Simulation summary

compound & space group & system & method & remark & formation energy [eV atom⁻¹] & measured \\
\hline
HfZrNbN$_3$ & P$\bar{3}$m1 & P-3m1 order with 33% unlike pairs & optB86b-vdW & doubtful: it includes the strain energy of another functional's geometry & -1.71 & - \\
Hf$_3$Al$_3$C$_5$ & P6$_3$/mmc & - & GGA-PBE & - & -0.65 & - \\
15R-zinc sulfide & - & - & r²SCAN & - & -1.00 & ZnS (sphalerite, F-43m): formation enthalpy -1.051 eV/atom (298 K) \\
ordered InP$_{0.75}$As$_{0.25}$ & P$\bar{4}$m2 & - & GGA-PBEsol & - & -0.21 & - \\
B8 aluminum arsenide & - & - & GGA-PBEsol & - & -0.27 & AlAs (F-43m): formation enthalpy -116.3 kJ/mol (298.15 K) \\
CuGaSiO4 & C2/m & - & AM05 & doubtful: it includes the strain energy of another functional's geometry & -1.62 & - \\
TiMoSSe$_3$ & P3m1 & - & r2SCAN+rVV10 & doubtful: it includes the strain energy of another functional's geometry & -0.99 & - \\
PtZnSe$_2$ & C2/m & - & GGA-PBE & - & -0.30 & - \\
Ag$_3$In$_4$Bi & Pm & - & GGA-PBEsol & - & 0.01 & - \\
CuGa$_5$S$_8$ & P$\bar{4}$2m & - & LDA & doubtful: it includes the strain energy of another functional's geometry & -0.74 & - \\
ordered Hf$_{0.5}$Ti$_{0.5}$O$_2$ & P$\bar{4}$m2 & - & r²SCAN & doubtful: it includes the strain energy of another functional's geometry & -3.50 & HfTiO4 (orthorhombic alpha-PbO2 type, disordered, Pbcn): formation enthalpy -2034 kJ/mol (powder, 298 K, oxide-melt solution calorimetry with tabulated oxide enthalpies) \\
Sc2GaAlN4 & Imm2 & - & GGA-PBE & doubtful: it includes the strain energy of another functional's geometry & -1.36 & - \\
Sc5NiSb3 & P63/mcm & - & LAK & doubtful: it includes the strain energy of another functional's geometry & -0.71 & - \\
Ti3NbSi8 & Cm & - & r²SCAN & - & -0.52 & - \\
MnCoGe & P6$_3$/mmc & - & PET-OMat-S (machine-learned potential) & - & -0.21 & - \\
Fe3SSe2 & P4/nmm & - & LDA & doubtful: it includes the strain energy of another functional's geometry & -0.49 & - \\